First-principles data

marcasite-type RuSb2 / r²SCAN+D4 / enthalpy of formation: -0.30 eV per atom; vs experiment: formation enthalpy = -50.4 kJ/mol (give or take 0.016, by direct synthesis calorimetry)
cubic Bi4O12Si3 in No. 220 / revTPSS / aggregate shear modulus: 53.0 GPa / Young's modulus (isotropic average): 124 GPa / effective isotropic Poisson ratio: 0.169 / elastic stiffness constant C11: 138 GPa / elastic stiffness constant C12: 24.5 GPa / elastic stiffness constant C13: 24.5 GPa
BiNbO4 in Pnna / PBE / high-frequency relative permittivity: 5.90
NiSO4 in Cmcm / HSE06 / V/N: 10.8 Å^3/atom; vs experiment: volume = 10.68 Å³/atom (diffraction)
cubic HgIn2S4 in No. 227 / r²SCAN+D4 / enthalpy of formation: -0.66 eV per atom
tetragonal BaLa2O5Zn in No. 140 / r²SCAN+D4 / calculated bandgap energy: 3.59 eV; vs experiment: optical gap = 4.7 eV (roughly, from a Tauc plot for an indirect gap, at an unstated temperature, by diffuse reflectance, on a powder)
tetragonal perovskite BaO3Ti / SCAN / V/N: 13.0 Å^3/atom; vs experiment: volume = 12.81 Å³/atom (298 K, diffraction)
orthorhombic C2CoLu in No. 38 / vdW-DF-cx / V/N: 11.1 Å^3/atom
hexagonal ILiO3 in No. 173 / r²SCAN+D3 / unit-cell parameter a: 5.438 angstrom / c lattice constant: 5.063 angstrom; vs experiment: a = 5.478, c = 5.17 Å (diffraction)
β-GaS in P63/mmc / optB86b-vdW / calculated Eg^dir: 1.57 eV; vs experiment: smallest direct gap = 2.92 eV (modulated reflectance at room temperature)
pyrite-type NiS2 in Pa-3, on the r2SCAN structure / r²SCAN with its own U and V / spin magnetic moment μS on the nickel atom: 1.62 Bohr magnetons; vs experiment: ordered moment = 1.2 μB (pyrite, for Ni, antiferromagnetic moment)
jeppeite (K2O13Ti6) in No. 12 / PBE / unit-cell parameter a: 15.797 angstrom / cell parameter along the b axis: 3.812 angstrom / c lattice constant: 9.223 angstrom / unit cell parameter beta: 100.19 °
Y-211 (BaCuO5Y2) / r2SCAN / enthalpy of formation: -2.99 eV per atom; vs experiment: formation enthalpy = -3.063 eV/atom (orthorhombic Pnma, 298 K, dissolution calorimetry)
rhombohedral ClF6Na3Sn2 in No. 167 / LDA / unit-cell parameter a: 5.551 angstrom / c lattice constant: 41.652 angstrom; vs experiment: a = 5.741, c = 43.503 Å (296 K, X-ray diffraction)
AlB2-type TaB2 in P6/mmm / optB88-vdW / vL: 6.71 km/s / shear-wave speed: 3.90 km/s / Debye temperature: 612 K; vs experiment: Debye temperature = 545 K
hexagonal close-packed Os / HSE06+D3 / bulk modulus: 488 GPa; vs experiment: bulk modulus = 418 GPa (hcp)
NiSnZr half-Heusler / HSE06 / V/N: 18.9 Å^3/atom; vs experiment: volume = 18.91 Å³/atom (diffraction)
tetragonal Al14Ca12O33 in No. 82 / PBE / enthalpy of formation: -3.03 eV per atom; vs experiment: Al14Ca12O33 (mayenite, I-43d): formation enthalpy = -19431 kJ/mol (298 K)
MnO3Ti-I / r²SCAN+U, with HSE06's ε∞ / highest Γ-point phonon frequency including LO-TO splitting: 764 cm-1
monoclinic B3Ca4LaO10 in No. 8 / vdW-DF2 / enthalpy of formation: -3.32 eV per atom
zircon GdO4V / r²SCAN0 (remark: in its own antiferromagnetic order) / net spin moment: 0.00 μB per atom
LiO4Ti2 spinel / optB86b-vdW / vL: 7.81 km/s / shear-wave speed: 4.28 km/s / Debye temperature: 644 K; vs experiment: Debye temperature = 657 K (normal spinel, ceramic, calorimetric, specific heat)
rhombohedral LiNbO3 in No. 161 / revPBE / elastic stiffness constant C33: 195 GPa / elastic stiffness constant C44: 34.6 GPa / elastic stiffness constant C66: 56.7 GPa; vs experiment: C33 = 245 GPa (single crystal, constant field), C44 = 60 GPa (trigonal, 298 K), C66 = 75 GPa (single crystal)
tetragonal CuGd2O4 in No. 139 / r²SCAN+D3 / spin magnetic moment μS on the gadolinium atom: 6.84 Bohr magnetons / spin magnetic moment μS on the copper atom: 0.48 Bohr magnetons